DFT results

compound  space group  experiment  method  remark  result
ZrSbH  P-6m2  -  r²SCAN  -  magnitude of the Sb quadrupole coupling constant 10.8 MHz; highest-frequency Sb NQR line 3.23 MHz; EFG V_zz (H) -0.47 ×10²¹ V/m²; quadrupole asymmetry parameter for hydrogen 0.00; magnitude of the H quadrupole coupling constant 0.032 MHz; highest-frequency H NQR line 0.024 MHz
ZnSrAsCl  R-3m  -  HSE  -  theoretical minimum direct band gap 1.37 eV; theoretical band-gap energy (incl. SOC) 1.29 eV
rubidium potassium lead arsenide (RbKPb2As2)  P3m1  -  r2SCAN+rVV10  -  VB1–VB2 splitting 0.55 eV
V5CrGa2  P-4m2  -  r²SCAN  -  volume per atom 13.9 Å³/atom
potassium thallium gallium iodide (K2TlGaI4)  P2/m  -  r2SCAN+rVV10  -  formation energy relative to the convex hull 68 meV per atom; E_coh 2.70 eV per atom; ρ 4.36 g/cc; formation energy with SOC -1.041 eV per atom
C12H28O4P2Se4  P-1  -  r2SCAN+rVV10  -  effective electron mass at 2° to the a direction 28 m₀
rubidium cadmium palladium bromide (RbCdPdBr6)  C2  -  r2SCAN+rVV10  -  net magnetic moment μ 0.00 μB per atom
YAuGa intermetallic  Pnma  -  r²SCAN  -  volume per atom 20.6 Å³/atom
Sr2ZnGe2Si  P63/mmc  -  r²SCAN  metallic, and in good metals electrons carry most of the heat  Pugh's ratio B/G 1.40; longitudinal elastic wave velocity (v_l) 4.72 km/s; shear wave velocity 2.86 km/s; Debye sound velocity v_D 3.16 km/s; Debye characteristic temperature 324 K; amorphous limit of the lattice thermal conductivity 0.69 W/(m K)
Mn5Ru3 intermetallic  Pmmm  -  r²SCAN  -  plasma frequency 3.70 eV; rms band velocity at the Fermi level 3.44 ×10⁵ m/s; resistivity–mean free path product (ρλ) 14.1 ×10⁻¹⁶ Ω m²; minimum unscreened plasma frequency 3.27 eV; largest intraband plasma frequency 4.25 eV; figure of merit ρλ along the optimal transport axis 11.3 ×10⁻¹⁶ Ω m²
Er7C2NI12  P-1  volume = 33.56 Å³/atom (diffraction)  r2SCAN+rVV10  -  volume per atom 33.3 Å³/atom
lanthanum yttrium sulfide (La6YS8)  Fm-3m  -  r2SCAN+rVV10  -  EFG V_zz (La) 2.84 ×10²¹ V/m²; quadrupole asymmetry parameter for lanthanum 0.55; magnitude of the La quadrupole coupling constant 14.1 MHz; highest-frequency La NQR line 2.94 MHz; EFG V_zz (Y) 0.00 ×10²¹ V/m²